Calculated properties

## TaW<sub>2</sub>Co<sub>2</sub>NiB<sub>3</sub>(100) surface [No. 14], without spin polarization
r2SCAN meta-GGA results
E<sub>surf</sub>: 3.25 J m-2

## In<sub>2</sub>Ga<sub>13</sub>RhO<sub>24</sub> [No. 2]
r²SCANh results
calculated energy band gap: 2.63 eV

## vanadate hydroxyapatite (Ca<sub>5</sub>V<sub>3</sub>O<sub>12</sub>(OH)) [No. 173]
r²SCAN+U results
cell volume per atom: 13.2 Å³/atom

## Ra2Hf6N9 [P-31m], (0001) surface
r2SCAN meta-GGA results
work function: 2.62 eV

## Y2Zn [Pnma], compare: mixture
RPBE results
volume V from the Hammer–Hansen–Nørskov functional (RPBE): 26.98 Å³/atom
RPBE formation energy: -0.250 eV atom⁻¹

## BaIrSi3 [I4mm]
r2SCAN meta-GGA results
shear elastic modulus: 57 GPa
Young's modulus: 146 GPa

## Mg<sub>11</sub>Fe<sub>4</sub>O<sub>15</sub> [No. 71]
r2SCAN meta-GGA results
E<sub>f</sub>: -2.49 eV atom⁻¹

## Th<sub>2</sub>CN [No. 166]
r²SCAN+rVV10 results
calculated energy band gap: 0.00 eV

## Y<sub>12</sub>O<sub>11</sub>(O<sub>2</sub>)<sub>7</sub> [No. 1]
r²SCAN+rVV10 results
bulk modulus K: 150 GPa

## Hf4Ta4Si9P3S4 [P4mm]
r2SCAN meta-GGA results
E<sub>f</sub>: -0.91 eV atom⁻¹

## Hf [P6/mmm], (11-21) surface
r2SCAN meta-GGA results
work function: 3.46 eV
measured: Hf (P63/mmc): work function = 3.53 eV (thermionic)

## Na4PtO5 [I4/m]
r2SCAN meta-GGA results
remark: the magnetic order is undecided
total magnetic moment per atom: 0.00 μ_B/atom

## YMgAlGeO<sub>6</sub> [No. 5]
HSE06 hybrid DFT results
calculated direct gap E<sub>g</sub>^dir: 5.48 eV
calculated fundamental gap including spin–orbit effects: 5.41 eV

## Ba<sub>4</sub>Ce<sub>4</sub>O<sub>11</sub>(O<sub>2</sub>) [No. 6]
r2SCAN meta-GGA results
density: 6.24 g cm⁻³
energy above the lowest-energy combination of other phases: 25 meV per atom
cohesion energy: 6.16 eV atom⁻¹

## NbRuGe [No. 62], neutral V<sub>Ru</sub>
r2SCAN meta-GGA results
vacancy-induced Δμ<sub>tot</sub>: 0.00 Bohr magnetons

## Zr3Te [I-4]
r2SCAN meta-GGA results
E<sub>f</sub>: -0.58 eV atom⁻¹

## ZnInAlO<sub>4</sub> [No. 63]
r2SCAN meta-GGA results
bulk modulus K: 176 GPa

## Bi<sub>6</sub>MoO<sub>9</sub>Cl<sub>6</sub> [No. 12]
r²SCAN+D4 results
bulk modulus K: 53 GPa

## Tm<sub>3</sub>Pt<sub>2</sub>Ga<sub>9</sub>(112) surface [No. 71]
r2SCAN meta-GGA results
work function: 3.94 eV

## ordered MoTe<sub>1.5</sub>Se<sub>0.5</sub> [No. 187]
HSE06 hybrid DFT results
calculated direct gap E<sub>g</sub>^dir: 0.52 eV
calculated fundamental gap including spin–orbit effects: 0.38 eV

## Si<sub>6</sub>O<sub>11</sub>S<sub>2</sub> [No. 5]
HSEsol results
calculated direct gap E<sub>g</sub>^dir: 3.36 eV
density: 2.20 g cm⁻³
energy above the lowest-energy combination of other phases: 35 meV per atom

## Cs2Ag2PdTe3 [P21/m], (001) surface
RPBE results
remark: on (001), next to Cs and Te
RPBE energy of O<sub>2</sub> fragments coadsorbed on neighboring sites: -2.04 eV

## AcRh<sub>2</sub>Ge [No. 63]
r2SCAN meta-GGA results
density: 9.91 g cm⁻³
energy above the lowest-energy combination of other phases: 210 meV per atom
cohesion energy: 5.24 eV atom⁻¹
density of states at the Fermi level: 0.53 per eV per atom

## corundum-type Mg<sub>4</sub>Ta<sub>2</sub>O<sub>9</sub>, pH: 7
a Pourbaix diagram (r²SCAN, with tabulated energies of ions and oxides) results
aqueous decomposition free energy ΔG<sub>pbx</sub> at 1.23 V and pH 7: 0.14 eV atom⁻¹
proportion of atoms other than O and H forming aqueous or gaseous species at 1.23 V and pH 7: 67 %
Pilling–Bedworth ratio for the O-containing solids formed at pH 7 and 1.23 V: 0.5

## Ag<sub>2</sub>MgCl<sub>4</sub>(211) surface [No. 227]
r²SCAN+rVV10 results
E<sub>surf</sub>: 0.33 J m-2

## FeSi-type ruthenium monosilicide [No. 198], elements: metals
r²SCANh results
minimum swap energy ΔE<sub>swap</sub> over pairs of unlike atoms: 3.04 eV

## CuMgTiNbO<sub>6</sub> [No. 148]
r²SCAN+U results
bulk modulus K: 154 GPa

## HfNi<sub>3</sub>(116) surface [No. 139], without spin polarization
r2SCAN meta-GGA results
work function: 4.63 eV

## SrRu<sub>8</sub>O<sub>20</sub> [No. 113]
r2SCAN meta-GGA results
largest site-resolved magnetic moment: 1.30 Bohr magnetons
spontaneous magnetization: 0.00 T
magnetic energy difference ΔE = E<sub>other</sub> − E<sub>FM</sub> (lowest-energy other order): -38 meV per magnetic atom

## half-Heusler ZrNiSb
r2SCAN meta-GGA results
density: 7.90 g cm⁻³
energy above the lowest-energy combination of other phases: 37 meV per atom
cohesion energy: 4.99 eV atom⁻¹
density of states at the Fermi level: 0.55 per eV per atom

## Si<sub>2</sub>BAs [No. 122]
r2SCAN meta-GGA results
total magnetic moment per atom: 0.00 μ_B/atom

## Zn<sub>3</sub>MoN<sub>4</sub> [No. 186]
HSE06 hybrid DFT results
calculated direct gap E<sub>g</sub>^dir: 3.71 eV
calculated fundamental gap including spin–orbit effects: 3.65 eV
density: 5.93 g cm⁻³
energy above the lowest-energy combination of other phases: -65 meV per atom